First-principles data

HSE06@PBE gives InN2Y (C2/m) a computed smallest direct gap of 1.451 eV.
PBE+D3(BJ) gives AsScSe2Te (R3m) (remark: without LO-TO splitting) a highest zone-center phonon frequency of 266 cm⁻¹.
DFT-LDA gives KLaO6Zr2 (Pmm2) (remark: doubtful) a mean electron effective mass of 0.64 electron masses.
Stillinger-Weber (force field) predicts that HgSeTeZn (Pmm2) (+3% biaxial strain in the (001) plane) has an energy relative to the unstrained cell of 9.339 meV/atom and a mean in-plane stress, positive in tension of 1.757 GPa.
PW91 predicts that AlBN2 (P3m1) (-3.6% biaxial strain in the (0001) plane) has a mean electronic relative permittivity of 4.916.
LAK gives B1 zirconium mononitride a density of states within about 0.2 eV of the Fermi level of 0.337 states/eV per atom, a mean Fermi velocity of 10.15 10⁵ m/s, a shear modulus (Hill average) of 148.6 GPa, a Young's modulus (Hill average) of 372.2 GPa, an elastic constant C11 of 526.6 GPa and an elastic constant C12 of 112.8 GPa. In experiments on it, the shear modulus is 153 GPa (rock salt, average shear modulus), the Young's modulus is 500 GPa (cubic), the C11 is 471 GPa (295 K, neutron scattering) and the C12 is 88 GPa (rock salt).
DFT (PBEsol) predicts that CoFeNiPt (Pmmm) (-0.75% uniaxial strain along [010]) has a lattice constant a of 3.602 Å, a lattice constant b of 3.589 Å, a lattice constant c of 3.703 Å, a density of 12.78 g/cm³, a mean distance to the nearest neighbour of 2.543 Å and a shortest distance from Ni to its first shell of neighbours of 2.543 Å.
GFN1-xTB (tight binding) predicts that zinc-blende Si0.5Ge0.5 (F-43m) (-0.75% biaxial strain in the (001) plane) has a computed band gap of 0.28 eV. When Si0.5Ge0.5 (alloy, amorphous) is measured, the optical gap is 1.43 eV (film, hydrogenated a-Si,Ge:H, about 50 at.% Ge, magnetron sputtered, Tauc plot).
DFT (PBE) predicts that InGaO3 (Cm) (+1.2% biaxial strain in the (001) plane) has a computed band gap of 1.36 eV. Experiment gives unstrained InGaO3 (β-Ga2O3 type, C2/m) a band gap of 3.3 eV (approximate).
PBE+D3(BJ) predicts that NbS4W (Cm) (+1.6% uniaxial strain along [001]) has a lattice constant a of 11.91 Å, a lattice constant b of 3.220 Å, a lattice constant c of 5.701 Å, a density of 6.237 g/cm³, a mean distance to the nearest neighbour of 2.422 Å and a shortest distance from W to its first shell of neighbours of 2.416 Å.
MACE-MPA-0+D3(BJ) (machine-learned potential) gives SnGeSi2O8 (P2/m) (-2.4% biaxial strain in the (001) plane) an energy relative to the unstrained cell of 13.18 meV/atom and a mean in-plane stress, positive in tension of -9.537 GPa.
DFT (PBEsol) predicts that lithium niobate-type FeO3Ti (at 5 GPa) has a net magnetic moment of 0.80 μB per atom.
DFT (PBE) gives β-lithium sulphate a lattice constant a of 8.534 Å, a lattice constant b of 5.009 Å, a lattice constant c of 8.348 Å, a density of 2.148 g/cm³, a mean distance to the nearest neighbour of 1.619 Å and a β of the conventional cell of 107.7 °. When it is measured, a = 8.474 Å (diffraction, on the paper's own axes) and the density is 2.221 g/cm³ (α, monoclinic, 293 K).
DFT (PBEsol) predicts that ordered GaP0.5As0.5 (P-4m2) has a volume of 21.8 Å³ per atom.
DFT (PBEsol) predicts that a sheet of BiTaSe4 (-1% uniaxial strain in its plane, at right angles to a shortest lattice vector) has a work function of 5.64 eV.
SevenNet-0 (machine-learned potential) predicts that Ba4CdMgSn2 (R-3m) (remark: without LO-TO splitting) has a highest zone-center phonon frequency of 106 cm⁻¹.